Calculated properties

crystal; space group; case; lab value; functional; remark; result
Ga₂BaSe₂Te₂; Cccm; -; -; PBEsol; -; volume 31.4 Å³/atom
zeta phase Zn₁₃Fe; -; +1.2% biaxial strain in the (001) plane; unstrained Zn13Fe (C2/m): volume 14.66 Å³/atom (293 K, diffraction); PBEsol; -; volume 13.9 Å³/atom
Pd₃Co₃Fe; Imm2; at 12 GPa; -; v2-sregTM; -; magnetic moment 1.29 μ_B/atom
CdNa₂GeS₄; I4̄2m; -; -; PBEsol; -; volume 24.7 Å³/atom
SrSiF₆; R3̄; on the lattice of SrGeF6; -; PBEsol; -; "mean nearest-neighbour (NN) spacing 1.788 Å; mean distance between the silicon site and the 6 closest atoms 1.699 Å"
Cd4SSeTe2; Amm2; -; -; PBEsol; -; "density 5.611 g cm⁻³; mean nearest-neighbour (NN) spacing 2.639 Å"
SrPdBr6; R-3; -; -; HSE06; -; "calculated E_g (direct) 1.936 eV; G_Hill 8.25 GPa; Young's modulus (Voigt–Reuss–Hill average) 21.73 GPa; elastic stiffness constant C11 29.30 GPa; elastic stiffness constant C12 11.11 GPa; elastic stiffness constant C13 15.59 GPa"
Co₂Pt₃Mo₃; Pmm2; -; -; PBEsol+DMFT; -; "largest paramagnetic-state d-shell local moment at long times 0.755 μ_B; largest instantaneous d-electron local moment 1.776 μ_B; mass enhancement m*/m 1.729"
C₂N₄O₄S₃; C2/c; -3% biaxial strain in the (001) plane, other dimensions held; -; DD-r2SCANH; -; calculated E_g (direct) 3.837 eV
AlMn₄; I4/m; -; -; PBEsol; doubtful; density of states N(E) averaged over approximately E_F ± 0.2 eV 1.331 states/eV per atom
Zr4Ta2SiC4; C2/m; at 4 GPa; -; r2SCAN; -; volume 14.3 Å³/atom
Be4FeGe; F-43m; -; -; r2SCAN; -; "density 5.226 g cm⁻³; mean nearest-neighbour (NN) spacing 2.207 Å; a-axis lattice constant 5.936 Å; mean distance between the germanium site and the 16 closest atoms 2.490 Å"
GaAlIn₂Zr₄; Cmmm; +2% biaxial strain in the (001) plane; -; r2SCAN+D3(BJ); -; volume 20.7 Å³/atom
Bi₃CuRh₄La₂; P4̄m2; -; -; MACE-MPA-0 (machine-learned potential); "doubtful: it relaxed to a cell whose proportions differ from the given one's by over 8%; without LO-TO splitting"; highest phonon wavenumber at q = 0 (without LO–TO splitting) 178 1/cm
AlGa₃Se₂S₂; P3m1; -; -; rev-vdW-DF2; -; calculated E_g (direct) 1.343 eV
CrMnF₆; R3̄; on the lattice of CdCrF6; -; r2SCAN+rVV10; -; "density of states N(E) averaged over approximately E_F ± 0.2 eV 0.664 states/eV per atom; DOS spin polarization near E_F 100 %; highest spin magnetic moment among all atomic sites 3.640 μ_B"